Zr2PbB [R-3m, no. 166], using the Zr2GaB cell parameters / HISS / calculated bandgap energy: 0.00 eV
CoAl3 [P63/mmc, no. 194], +0.75% axial strain in the [0001] direction / HSE12s / calculated bandgap energy: 0.00 eV
AgCd2AlSe4 [Cm, no. 8] / PET-OMAD-S (machine-learned potential) / formation enthalpy: -0.52 eV atom⁻¹
Ti3CrC4 [R-3m, no. 166] / LDA / calculated bandgap energy: 0.00 eV
C14H8Se2 [Pbca, no. 61] / rVV10 / effective mass of electrons: 2.27 m_0
Au2In [C2/m, no. 12] / r2SCAN / near-Fermi-level density of states (DOS, window half-width ≈ 0.2 eV): 0.253 states/eV per atom
BaTiP2 [Cmcm, no. 63] / revTPSS (remark: doubtful: it includes the strain energy of another functional's geometry) / formation enthalpy: -1.05 eV atom⁻¹
C2H18CdN2O12S2 [P-1], at 1 GPa / r2SCAN+D3(BJ) (remark: doubtful) / harmonic average of the effective mass of holes over crystal directions: 4.026 m_0
Ge2S3H2 [R-3, no. 148] / evGW@r2SCAN / calculated lowest direct band-gap energy E_dir: 5.346 eV
Ba2Al3InO8 [P3], on the lattice of Ba2Al3GaO8 / OFR2 / calculated bandgap energy: 2.96 eV
CsCrS2 [Immm, no. 71] / PBEsol / near-Fermi-level density of states (DOS, window half-width ≈ 0.2 eV): 0.832 states/eV per atom / near-EF spin polarization: 55.72 % / largest atomic spin magnetic moment: 0.350 μ_B
Ni5Cu3 [Cmmm, no. 65] / GAM / formation enthalpy: 0.05 eV atom⁻¹
Nb6MoPd [I4/mmm, no. 139], -1.5% (110) biaxial strain, out-of-plane dimension fixed / r2SCAN / average nearest-neighbor distance: 2.783 angstrom / shortest Pd nearest-neighbour distance: 2.783 angstrom / maximum first-shell Pd–neighbour separation r_max: 2.783 angstrom
Sr2CoWO6 [Fm-3m, no. 225] / r2SCAN / cell volume per atom: 12.4 Å³/atom; vs experimental value: Sr2CoWO6 (P21/c): volume = 12.39 Å³/atom (diffraction)
InGa3B4Se8 [P3m1, no. 156] / r2SCAN+D3(BJ) / formation enthalpy: -0.20 eV atom⁻¹
SnIBr2 [C2/m, no. 12], -2% equibiaxial strain in (001) / LDA / calculated bandgap energy: 1.00 eV
LiCoSi2O6 [R3, no. 146] / CHGNet 0.3.0 (machine-learned potential) / cell volume per atom: 8.2 Å³/atom
CaTiH5 [Imma, no. 74] / PBEsol (remark: without LO-TO splitting) / highest Γ-point phonon frequency: 1758 cm^-1
W2ZnC [R-3m] / r2SCAN / elastic Debye temperature θD: 343.7 K
NbW2 [Fd-3m, no. 227], using the ZrW2 cell parameters / PBEsol / Voigt-Reuss-Hill Poisson ratio ν_VRH: 0.349 / longitudinal sound velocity vl (polycrystalline): 4.599 km/s / vt (polycrystal): 2.214 km/s / elastic Debye temperature θD: 281.9 K
Fe5CoPd3Pt [Pmm2, no. 25] / HSE06 / calculated bandgap energy: 0.00 eV
Zr3N [P6322, no. 182], using the Zr3O cell parameters / PBEsol / bulk modulus K: 153 GPa
C13H10N4S5 [C2, no. 5] / r2SCAN+D3(BJ)-ATM / cell volume per atom: 12.4 Å³/atom
InSc2Al4N7 [R3m, no. 160], -1% equibiaxial strain in (0001) / evGW0@r2SCAN / calculated lowest direct band-gap energy E_dir: 2.762 eV